[r2SCAN-L] triclinic Ag2KSbS3 (P-1, #2): V/N = 25.2 Å³/atom [measured: volume 24.70 Å³/atom (293 K, diffraction)]